Calculated properties

Crystal & Space group & Case & Functional & Remark & Valence band maximum below the vacuum level [eV] & lab value \\
\hline
PbSnTe2 (lead tin telluride) & No. 166 & (11-20) surface plane, 4.5 Å thin film & WC & - & 4.46 & - \\
ordered In0.5Al0.5N & No. 122 & (110) surface plane, 4.9 Å thin film & DFT-HSE06 & - & 5.73 & - \\
BiSbSe2Te & No. 160 & 2D form, 3L & PBEsol+D3(BJ) & - & 5.39 & - \\
ordered Si0.5Ge0.5O2 & No. 65 & (010) surface plane, 15.5 Å thin film & DFT-PBE & - & 7.68 & - \\
β-ruthenium tetraphosphide & - & (010) surface plane, 13.2 Å thin film & PBE0@PBE & - & 5.97 & - \\
ordered Sb2S1.5Se1.5 & No. 10 & 2D form, 3L & PBE+D3 & - & 5.21 & - \\
ordered In0.5Ga0.5Sb & No. 156 & (11-20) surface plane, 6.7 Å thin film & HSEsol & - & 5.35 & - \\
TiCrO4 & Pmn21 & (100) surface, 8.7 Å film & WC & - & 5.23 & - \\
CdSnS2 (cadmium tin sulfide) & No. 160 & 2D form, 1 layer thick & r2SCAN+D3(BJ) & doubtful & 5.55 & - \\
α-copper indium selenide & - & (110) surface plane, 8.3 Å thin film & DFT-PBEsol & - & 5.06 & CuInSe2 (I-42d): ionisation energy = 5.65 eV (single crystal, (011) face, photoelectron spectroscopy) \\
t-lanthanum orthoniobate & - & (001) surface plane, 8.8 Å thin film & DFT (LDA) & - & 7.22 & - \\
Al2O3 (aluminium oxide) & - & (0001)-oriented film, approx. thickness 11 Å, In instead of the outermost Al & HSE06@PBE & - & 5.86 & - \\